formula & symmetry & case & theory & remark & result & measured \\
\hline
Au$_2$BaSiSe$_4$ & I222 & substitutional Sb impurity at the Si site, 1 in 4 & PET-OMAD-S (machine-learned potential) & - & substitutional energy 1.5 eV & - \\
MnCrFe$_2$ & Immm & - & PBEsol & - & mean atomic volume 11 A^3/atom & - \\
TaZrSi & I4/mmm & (001)-oriented surface, 7.3 Å film & GAM & doubtful: the k-mesh, or the interpolation on it, may be too coarse & E$_{vac}$ − E$_F$ 3.0 eV & - \\
Pd$_2$GdSi$_3$ & P6/mmm & - & PBEsol & - & formation energy per atom -0.7 eV/atom & - \\
Nb$_{12}$Se$_3$S & Fm$\bar{3}$ & - & PBEsol+DMFT & - & max. long-lived d moment (PM state) 0.037 μB; largest instantaneous d-shell magnetic moment 1.722 μB; ratio of the quasiparticle effective mass to the band mass 1.088 & - \\
Ta$_2$Ge & I4/mcm & (101)-oriented surface, 4.0 Å film & PBEsol & - & density of states within about 0.2 eV of the Fermi energy 0.823 states/eV per atom & - \\
TaLaSr$_2$O$_6$ & C2/m & - & MACE-MPA-0+D3(BJ) (machine-learned potential) & - & mean atomic volume 15 A^3/atom & - \\
Sn$_2$HfS$_3$Se$_3$ & R3 & free-standing 2D crystal, 3 layers & HSE06+D3 & - & theoretical direct band gap 1.452 eV & - \\
Ga$_2$CuEu & Cmcm & - & HSE06 & - & mean atomic volume 21 A^3/atom & - \\
In$_8$Si$_3$GeO$_4$ & C2 & - & r2SCAN & - & mean atomic volume 21 A^3/atom & - \\
GaInS$_3$ & Cmc2$_1$ & free-standing 2D crystal, 1 layer & r2SCAN+D3(BJ) & - & theoretical direct band gap 2.696 eV & bulk GaInS3 (P61): band gap = 2.73 eV (imaging spectroscopic ellipsometry) \\
SnPd$_3$Ni$_3$Sr$_2$ & P1 & - & PET-OMat-S (machine-learned potential) & - & v$_t$ (polycrystal) 1.859 km s⁻¹; Debye temperature Θ$_D$ from the average sound velocity 233.5 K & - \\
Al$_4$NP$_3$ & Cm & substitutional Sn impurity at the Al site (site 3 of 4), 1 in 16 & mBEEF & doubtful: it includes the strain energy of another functional's geometry & substitutional energy 2.7 eV & - \\
Al$_5$In$_3$P$_6$Sb$_2$ & Cm & neutral Al vacancy (site 5 of 5), 48-atom cell & MS1 & - & density of states within about 0.4 eV of the Fermi energy 0.185 states/eV per atom & - \\
SnGa$_3$Pd & P2$_1$/m & (010)-oriented surface, 5.8 Å film & HSE06 & doubtful: it includes the strain energy of another functional's geometry & surface energy σ 0.7 J/m^2 & - \\
Fe$_3$MnN$_4$ & I$\bar{4}$2m & neutral interstitial B atom, 32-atom cell, from the pure elements & PBEsol & - & defect formation energy 0.5 eV & - \\